Ba3SnO3Te (space group P63mc) was studied in DFT-r2SCAN, where its average volume per atom equals 27.5 Å3/atom.
Within r2SCAN+rVV10, Ba5H2O2I4 (space group Ama2) is found to have an average volume per atom of 31.1 Å3/atom.
Within DFT-r2SCAN, NpIr2Si2 (space group P4/nmm) is found to have an average volume per atom of 16.9 Å3/atom.
Hg2HfCl6 (space group I-4) was studied in r2SCAN+rVV10, where its average volume per atom equals 31.5 Å3/atom.
KTl2ScCl6 (space group Fm-3m) was studied in DFT-r2SCAN, where its average volume per atom equals 30.9 Å3/atom.
Within DFT-r2SCAN, RuPSe (space group P21/c) is found to have an average volume per atom of 16.6 Å3/atom.
CsGeBr3 (space group P4mm) was studied in r2SCAN+rVV10, where its average volume per atom equals 33.7 Å3/atom.
Within DFT-r2SCAN, TlF (space group Pm-3m) is found to have an average volume per atom of 18.9 Å3/atom. Experimentally, TlF (Pma2) has a volume of 20.52 Å³/atom (diffraction).
Sc2BiAs (space group P63/mmc) was studied in DFT-r2SCAN, where its average volume per atom equals 23.7 Å3/atom.
ScCrC2 (space group Pmmn) was studied in DFT-r2SCAN, where its average volume per atom equals 10.3 Å3/atom.
Within DFT-r2SCAN, Li2Ag3 (space group R-3m) is found to have an average volume per atom of 16.4 Å3/atom.
LaBiOSe2 (space group P4/nmm) was studied in r2SCAN+D4, where its average volume per atom equals 25.0 Å3/atom.
RbBiF4 (space group R-3m) was studied in DFT-r2SCAN, where its average volume per atom equals 18.3 Å3/atom.
KCaF3 (space group Pm-3m) was studied in r2SCAN+rVV10, where its average volume per atom equals 17.0 Å3/atom.
NaNb4O6 (space group P4/mmm) was studied in DFT-r2SCAN, where its average volume per atom equals 12.7 Å3/atom.
Within r2SCAN+rVV10, Na2O2 (space group Immm) is found to have an average volume per atom of 12.7 Å3/atom. Experiment gives Na2O2 (P-62m) a volume of 12.40 Å³/atom (diffraction).
PrYCl6 (space group P-6) was studied in DFT-r2SCAN, where its average volume per atom equals 25.1 Å3/atom.
Within DFT-HSE06, inverse spinel MgIn2S4 (space group Imma) is found to have an average volume per atom of 22.1 Å3/atom. When MgIn2S4 (Fd-3m) is measured, the volume is 21.80 Å³/atom (diffraction).
Within DFT-HSE06, CsRb2BiF6 (space group Pmmm) is found to have an average volume per atom of 20.8 Å3/atom.
Within r2SCAN+rVV10, InGaI2 (space group Amm2) is found to have an average volume per atom of 33.7 Å3/atom.
Li2TiS3 (space group C2/m) was studied in r2SCAN+D4, where its average volume per atom equals 16.2 Å3/atom.
Ga2Si5N8 (space group Pm) was studied in DFT-r2SCAN, where its average volume per atom equals 10.4 Å3/atom.
Ac2FePdO6 (space group C2/m) was studied in DFT-r2SCAN, where its average volume per atom equals 13.0 Å3/atom.
Within r2SCAN+rVV10, Cs2NaLaBr6 (space group I4/m) is found to have an average volume per atom of 37.3 Å3/atom.